compound; space group; case; method; remark; result; experimental value
rhombohedral Na2SiSeO6; R3; (11-20)-plane biaxial strain: +1.5%; r2SCAN meta-GGA; -; "lowest zone-centre optic mode frequency (negative when imaginary) 191.2 cm^-1; mean electronic dielectric constant ε∞ 3.049; n∞ (orientational average) 1.746"; -
tetragonal ordered Si0.5Ge0.5; P4_322; +1.2% [001] uniaxial strain; PET-OMAD-S (machine-learned potential); -; volume 21.3 Å³ per atom; -
monoclinic ordered YHf0.75Zr0.25Sb; C2/m; -; DFT (PBEsol); -; "longitudinal sound speed in the polycrystalline material 4.235 km/s; transverse sound velocity vt of the polycrystalline aggregate 2.354 km/s; Debye temperature from elastic wave velocities 269.9 K"; -
Sc5GaN6; Cm; -; r2SCAN+D3(BJ)-ATM; doubtful: it includes the strain energy of another functional's geometry; E_mix (ref. GaN and ScN, both F-43m) 38.90 meV/atom; -
orthorhombic ordered TaW1.5Mo0.5; Amm2; -; r2SCAN+SOC; -; "density of states within about 0.4 eV of the Fermi energy 0.450 states/eV per atom; E_mix (ref. W5Mo and Ta5Mo, both Cmmm) -93.57 meV/atom"; -
tetragonal Ga3CuSb2Se2; P-4m2; -; PET-OMat-S (machine-learned potential); -; "C44 34.32 GPa; VRH Poisson's ratio 0.277; longitudinal sound speed in the polycrystalline material 3.998 km/s; transverse sound velocity vt of the polycrystalline aggregate 2.221 km/s; Debye temperature from elastic wave velocities 247.8 K"; -
cubic ZnBa3O; Pm-3m; -; DFT (PBEsol); -; "VRH Poisson's ratio 0.313; longitudinal sound speed in the polycrystalline material 3.150 km/s; transverse sound velocity vt of the polycrystalline aggregate 1.642 km/s; Debye temperature from elastic wave velocities 174.2 K"; -
monoclinic ordered In0.5Al0.5BN2; Pm; -; r2SCAN meta-GGA; -; volume 9.1 Å³ per atom; -
cubic InCu2Ta; Fm-3m; (110)-plane biaxial strain: +3%; DFT (PBEsol); without LO-TO splitting; highest optical phonon frequency at Γ 192 cm^-1; -
orthorhombic AuHgRbS2; Cmme; -; HSE06 hybrid DFT; -; ΔEf -0.58 eV per atom; -
tetragonal MnCrCaP2; I-4m2; (100)-plane biaxial strain: +3%; PBEsol+DMFT; -; calculated energy band gap 0.00 eV; -
In3Al2GaN6; C2/m; -; TASK; -; directionally averaged hole effective mass (harmonic mean) 0.568 m_0; -
monoclinic SnSi5P6; Cm; -; HSE06 hybrid DFT; doubtful: it includes the strain energy of another functional's geometry; E_mix (ref. SnP and SiP, both R3m) 23.38 meV/atom; -
BaPdTe; I41md; -; DFT-LDA; -; calculated energy band gap 0.22 eV; -
CV2; P-3m1; +1.2% uniaxial strain along [11-20]; r2SCAN meta-GGA; -; volume 10.7 Å³ per atom; unstrained CV2 (Pbcn): volume 10.99 Å³/atom (diffraction)
orthorhombic HgZn2STe2; Imm2; -; MACE-MPA-0 (machine-learned potential); -; "Hill-averaged shear modulus GH 18.08 GPa; modulus of elasticity (Hill average) 47.82 GPa; VRH Poisson's ratio 0.323; longitudinal sound speed in the polycrystalline material 3.403 km/s; transverse sound velocity vt of the polycrystalline aggregate 1.741 km/s; Debye temperature from elastic wave velocities 189.6 K"; -
tetragonal Cu2RuW; I4/mmm; -; DFT (PBEsol); -; volume 13.0 Å³ per atom; -
W3SiGe5; C2; -; r2SCAN meta-GGA; -; "highest Γ-point phonon frequency of the simulation cell 352.6 cm^-1; E_mix (ref. WSi2 and WGe2, both P6222) 16.55 meV/atom"; -
monoclinic ordered CdSiP1.5As0.5; C2; -; HSE06 hybrid DFT; -; calculated energy band gap 1.91 eV; -
Sr2CdSi; Amm2; -; PET-OMAD-S (machine-learned potential); -; lowest zone-centre optic mode frequency (negative when imaginary) 84.33 cm^-1; -
rhombohedral SnInSb2; R-3m; -; DFT (PBEsol); -; "C33 73.21 GPa; C44 37.95 GPa; VRH Poisson's ratio 0.333; longitudinal sound speed in the polycrystalline material 3.494 km/s; transverse sound velocity vt of the polycrystalline aggregate 1.749 km/s; Debye temperature from elastic wave velocities 192.8 K"; -
rhombohedral AuScTe2; R-3m; -; DFT (PBEsol); -; volume 31.4 Å³ per atom; -
tetragonal NbHfY2Si2; P-4m2; lattice fixed to that of Y2TaNbSi2; optB88-vdW; -; calculated energy band gap 0.00 eV; -
Sn4Ge2Si3C3; Cm; -; HSE06 hybrid DFT; -; volume 19.5 Å³ per atom; -
Mg6Ir2Au; P-3m1; -; HSE06 hybrid DFT; -; calculated energy band gap 0.00 eV; -
ZrMnZn4; F-43m; -; HSE12s; -; "density of states within about 0.2 eV of the Fermi energy 0.777 states/eV per atom; spin polarisation of the electronic states near the Fermi level -36.37 %; largest on-site spin moment 4.519 μB"; -
rhombohedral BiAl2Se; R-3m; -; PET-MAD-S 1.6 (machine-learned potential); -; lowest zone-centre optic mode frequency (negative when imaginary) 31.73 cm^-1; -
hexagonal InMo2C; P-6m2; -; PET-OMAD-S (machine-learned potential); -; volume 14.1 Å³ per atom; -
Cu2Al2Te2SeS; P1; -; HISS; -; CBM effective mass 0.26 m_0; -
WC-type molybdenum monophosphide; -; (11-20)-plane biaxial strain: +1%; HISS; -; lowest zone-centre optic mode frequency (negative when imaginary) 421.8 cm^-1; -
rhombohedral Sc2CF2; R-3m; (0001)-plane biaxial strain: +0.75%; HSE06+D3; -; "a 3.287 Å; lattice parameter c 21.51 Å; density 3.464 g/cc; average nearest-neighbor distance 2.219 Å; shortest C–X distance (X in the first shell) 2.274 Å; d_max from C to its first coordination shell 2.274 Å"; -
SrIn5Pd2; Immm; -; DFT (PBEsol); -; bulk modulus B0 67 GPa; -